Computed values

SiO2 (R-3) was studied in r2SCAN, where its cell volume per atom equals 17 Å³ per atom. Experiment gives SiO2 (P3221) a volume of 12.55 Å³/atom (diffraction).

Mg₈Be₈PbSn₁₅P₃₂ (P4̄, No. 81) was studied in r²SCANh, where its E_f equals -0.3 eV atom⁻¹.